Computed values

YAB (YAB) | vdW-DF2 | a-axis lattice constant: 9.428 Å | cell parameter along the c axis: 7.408 Å; vs expt.: a = 9.295 Å
rock-salt yttrium nitride | LDA | a-axis lattice constant: 4.820 Å; vs expt.: a = 4.877 Å (NaCl type, 296 K)
ZnNd2BaO5 (I4/mcm, no. 140) | LDA | a-axis lattice constant: 6.653 Å | cell parameter along the c axis: 11.371 Å; vs expt.: a = 6.747, c = 11.537 Å
lithium azide (C2/m, no. 12) | LDA | a-axis lattice constant: 5.314 Å | b-axis lattice constant: 3.206 Å | cell parameter along the c axis: 4.692 Å | lattice angle β: 102.64 °; vs expt.: a = 5.627, b = 3.319, c = 4.979 Å (on the paper's own axes)
D023 hafnium trialuminide | RPBE | a-axis lattice constant: 4.027 Å | cell parameter along the c axis: 17.317 Å; vs expt.: a = 3.988, c = 17.157 Å (diffraction)
titanium tin carbide MAX phase | r²SCAN | a-axis lattice constant: 3.167 Å | cell parameter along the c axis: 13.723 Å; vs expt.: a = 3.16, c = 13.68 Å
chalcopyrite silver indium sulfide (I-42d, no. 122) | SCAN | a-axis lattice constant: 5.873 Å | cell parameter along the c axis: 11.311 Å; vs expt.: a = 5.828, c = 11.19 Å (chalcopyrite, 298 K, low-temperature form)
K2Mn(SO4)2·2H2O (P-1, no. 2) | PBE | a-axis lattice constant: 6.661 Å | b-axis lattice constant: 7.570 Å | cell parameter along the c axis: 10.847 Å | lattice angle α: 72.61 ° | lattice angle β: 73.76 ° | lattice angle γ: 69.03 °